Simulation summary

With DFT (PBE), we obtain for MoTi3Si4 (Pmmm, #47) (biaxially strained by -1.5% in the ordered crystal's own (010) plane) a mean density of states in a window of roughly ±0.4 eV centred on EF of 0.601 states/eV per atom. Calculations on an ultrathin sheet of edgarbaileyite (Hg6Si2O7) (1L nanosheet) with PBE+D3(BJ) yield a heat of formation of -1.02 eV atom⁻¹. With DFT-LDA, we obtain for Sb substituting for Se in pyrite-type RhSe2 (Pa-3) (12.5% Sb) a mean density of states in a window of roughly ±0.4 eV centred on EF of 0.550 states/eV per atom. Calculations on Sb on the Zn site (SbZn) (site 1 of 3) in Zn3Mg3S5Se (P3m1, #156) (site fraction 1/12) with PBEsol0 (remark: doubtful) yield a calculated max. energy gap near EF of 1.234 eV and a total magnetic moment per cell of 1 Bohr magnetons. Calculations on BaSrTiSnO6 (F-43m) with DFT (r2SCAN) yield an average volume per atom of 13.0 Å³/atom. Calculations on the B2Te5(100) surface (I4/m, #87) (film thickness 11.5 Å) with PBEsol+D3(BJ) yield an electron affinity χ of 4.26 eV. With DFT-LDA, we obtain for the (11-20) surface of ScCu2InO4 (P-3m1) (8.1 Å film) a specific surface energy of 1.17 J/m2. Calculations on the CuSrBaO3(010) surface (Imm2, #44) (film thickness 8.1 Å) with DFT-LDA (remark: doubtful: it includes the strain energy of another functional's geometry) yield a specific surface energy of 1.13 J/m2. Calculations on WMoMgCdO8 (P2, #3) with DFT (PBE) (remark: doubtful) yield a direction-averaged hole mass mh (harmonic mean) of 2.499 m0. With DFT (PBE), we obtain for the chalcopyrite In0.5Ga0.5P(110) surface (I-42d, #122) (film thickness 6.0 Å) an electron affinity χ of 4.70 eV. Calculations on the ordered Hf0.5Ti0.5S2(010) surface (Cmmm, #65) (film thickness 8.4 Å) with PET-MAD-S 1.6 (machine-learned potential) yield a specific surface energy of 0.21 J/m2. Calculations on ScBi2SbS3Te3 (Cm, #8) with optB88-vdW (remark: doubtful) yield a conduction-band effective mass of 0.47 m0. With HSE06@PBE, we obtain for an ultrathin sheet of Bi2Te2Se (R-3m, #166) (2-layer slab) a calculated electronic band gap of 0.75 eV. As measured, bulk Bi2Te2Se (kawazulite, rhombohedral tetradymite-type, R-3m) has a band gap of 0.3 eV (single crystal, 295 K, infrared reflectance with Kramers-Kronig analysis). Calculations on the Ti2FeS4(001) surface (C2/m, #12) (film thickness 5.1 Å) with AM05 (remark: doubtful) yield a mean density of states in a window of roughly ±0.2 eV centred on EF of 0.712 states/eV per atom. With DFT (PBEsol), we obtain for VNb3O8 (C222, #21) a mean density of states in a window of roughly ±0.4 eV centred on EF of 0.314 states/eV per atom. With SevenNet-l3i5 (machine-learned potential), we obtain for the Al4GeO8(001) surface (C2/m, #12) (film thickness 22.8 Å) a specific surface energy of 1.37 J/m2. Calculations on diamond (C) with MS2 yield an average volume per atom of 5.6 Å³/atom. Experiment gives it a volume of 5.67 Å³/atom (313 K, diffraction). With WC, we obtain for the NiSi(100) surface (Pmmn, #59) (film thickness 10.4 Å) a mean density of states in a window of roughly ±0.2 eV centred on EF of 0.378 states/eV per atom. Calculations on the Si5CGe4(11-20) surface (R3m, #160) (film thickness 3.8 Å) with DFT (PBEsol) yield a mean nearest-neighbour (NN) spacing of 2.194 Å, a vertical distance between the film's topmost and bottommost nuclei of 2.749 Å and a closest atom–atom distance of 1.829 Å. Calculations on Li on the Na site (LiNa) in B1 NaI (site fraction 1/16) with DFT-LDA yield a calculated max. energy gap near EF of 3.449 eV and a calculated gap between the highest occupied and lowest unoccupied levels of 3.449 eV. In experiments on undoped NaI (Fm-3m), the band gap is 5.86 eV. With DFT (PBEsol), we obtain for NbLaPb2S6 (Pmm2, #25) a density ρ of 4.867 g/cc, a mean nearest-neighbour (NN) spacing of 2.504 Å, a unit cell dimension a of 4.834 Å, a length of lattice vector b of 9.399 Å, a c lattice constant of 6.297 Å and an average nearest-neighbor distance for sulfur atoms of 2.467 Å. With DFT (PBE), we obtain for Ir3Co (Pm-3m, #221) a mean density of states in a window of roughly ±0.4 eV centred on EF of 1.353 states/eV per atom. Calculations on tetragonal SiS2 (I-42d, #122) with HSE06@PBE yield a calculated max. energy gap near EF of 4.314 eV and a calculated gap between the highest occupied and lowest unoccupied levels of 4.314 eV. Calculations on the beta-MnO2(001) surface (film thickness 7.2 Å) with DFT (PBE) (remark: not the ground state) yield a mean nearest-neighbour (NN) spacing of 1.836 Å, a vertical distance between the film's topmost and bottommost nuclei of 5.835 Å and a closest atom–atom distance of 1.797 Å. With DFT (PBEsol), we obtain for a neutral Zr-on-Hf antisite (ZrHf) in ordered Hf0.5Zr0.5C (R-3m, #166) (28-atom supercell, referenced to the pure elements) an E_form of 0.17 eV. Calculations on a neutral vacant Na site (VNa) (site 2 of 2) in Na2PS3 (C2/m, #12) (36-atom supercell, referenced to the pure elements) with PET-OMat-S (machine-learned potential) yield an E_form of 2.43 eV. With PET-OMAD-S (machine-learned potential), we obtain for Te5Se3 (I4/mmm, #139) a bulk elastic modulus of 63 GPa. With DFT (r2SCAN), we obtain for the FeB2(100) surface (Pnma, #62) (film thickness 4.8 Å) an electron affinity χ of 5.20 eV. With PW91, we obtain for Zn on the Al site (ZnAl) in AlAgLi2 (F-43m, #216) (site fraction 1/8) a substitution energy of 0.17 eV. With WC, we obtain for the (11-20) surface of RhCo (P-6m2) (8.0 Å film) a magnetic moment of 1.31 μB per atom. Calculations on NbMn3Li2O8 (C2/m, #12) with DFT (PBE) yield a unit cell dimension a of 10.06 Å, a length of lattice vector b of 6.148 Å and a c lattice constant of 6.151 Å. With DFT-LDA, we obtain for the (001) surface plane of galena (PbS) (film thickness 5.9 Å) an electron affinity χ of 3.15 eV. Measurements on PbS (Fm-3m) find an electron affinity of 4.6 eV (300 K).